DFT results

r2SCAN+D3(BJ) gives GaKS2 (#15) (remark: doubtful: it includes the strain energy of another functional's geometry) a heat of formation of -1.26 eV/atom. DFT (LDA) gives Pb2ZnSe3 (Cc) (remark: doubtful: it includes the strain energy of another functional's geometry) a heat of formation of -0.38 eV/atom. DFT (r2SCAN) gives MoW2S5Se (#8) (remark: doubtful: it includes the strain energy of another functional's geometry) a heat of formation of -0.90 eV/atom. DFT (r2SCAN) predicts that ScInAlN3 (P3m1) has a heat of formation of -1.10 eV/atom. DFT (r2SCAN) predicts that NbLuO4 (#36) has a heat of formation of -3.30 eV/atom. PET-MAD-S 1.6+D3(BJ) (machine-learned potential) gives ZnThBr6 (C2/m) a heat of formation of -1.74 eV/atom. r2SCAN+D4 predicts that MgCd4Se5 (I-4m2) (remark: doubtful: it includes the strain energy of another functional's geometry) has a heat of formation of -0.88 eV/atom. PET-MAD-S 1.6 (machine-learned potential) gives ordered PbSe0.5S1.5 (#42) a heat of formation of -0.41 eV/atom. r2SCAN+rVV10 predicts that GaCd2PN4 (#31) (remark: doubtful: it includes the strain energy of another functional's geometry) has a heat of formation of -0.40 eV/atom. MACE-MPA-0 (machine-learned potential) gives PbMnY (#194) a heat of formation of -0.15 eV/atom. hybrid DFT (HSE06) gives BeZnS2 (Pmc21) a heat of formation of -1.06 eV/atom. PET-MAD-S 1.6 (machine-learned potential) gives RhNaS2 (#164) a heat of formation of -0.96 eV/atom. PET-MAD-S 1.6 (machine-learned potential) gives Ta6Zr3B2C (#12) a heat of formation of -0.27 eV/atom. hybrid DFT (HSE06) predicts that Ga2Rh2Ge (#164) has a heat of formation of -0.66 eV/atom. DFT (r2SCAN) predicts that VScO4 (#63) has a heat of formation of -3.16 eV/atom. r2SCAN+D3(BJ) gives InNbO4 (Cmcm) a heat of formation of -2.38 eV/atom. DFT (PBEsol) predicts that In2MnSnS4 (I-42m) has a heat of formation of -0.34 eV/atom. r2SCAN+SOC gives HfNbCu2Si4 (P4mm) a heat of formation of -0.46 eV/atom. DFT (PBEsol) predicts that VTaHfSi6 (#3) has a heat of formation of -0.57 eV/atom. MACE-MPA-0 (machine-learned potential) predicts that ordered Rb0.5K0.5MgSb (#99) has a heat of formation of -0.58 eV/atom. In the lab, GaAgSe2 (I-42d) shows a formation enthalpy of -239.4 kJ/mol (298 K, EMF). hybrid DFT (HSE06) gives GaAgSe2 (#115) a heat of formation of -0.55 eV/atom. Experimentally, In3Ni2 (P-3m1) has a formation enthalpy of -103.6 kJ/mol, or -0.2147 eV/atom (298.15 K, experimental value quoted from Schmid). DFT (r2SCAN) gives In3Ni2 (Immm) a heat of formation of 0.04 eV/atom. DFT (r2SCAN) predicts that PdRbCsH4 (#47) has a heat of formation of -0.33 eV/atom. HSE06+D3(BJ) gives Pt2SnS2Se4 (#12) a heat of formation of -0.52 eV/atom. DFT (LDA) predicts that AlB2-type Zn2Sc (remark: doubtful: it includes the strain energy of another functional's geometry) has a heat of formation of -0.38 eV/atom. As measured, Bi2Te3 (R-3m) has a formation enthalpy of -77.4 kJ/mol (298 K). PET-OMat-S (machine-learned potential) gives Bi2Te3 (#109) a heat of formation of -0.01 eV/atom. MACE-MPA-0 (machine-learned potential) predicts that KSeO4 (#2) has a heat of formation of -1.12 eV/atom. hybrid DFT (HSE06) gives Ru2W (#194) (remark: doubtful: it includes the strain energy of another functional's geometry) a heat of formation of 0.10 eV/atom. MACE-MPA-0 (machine-learned potential) gives AlAu3In3As7 (#160) a heat of formation of -0.04 eV/atom. SOGGA predicts that Ni4MoReTi6 (#139) has a heat of formation of -0.35 eV/atom. r2SCAN+D3(BJ)-ATM predicts that ordered In0.75Ga0.25As0.25Sb0.75 (#6) has a heat of formation of -0.22 eV/atom. DFT (PBEsol) gives Ba3As2 (#164) a heat of formation of -1.08 eV/atom.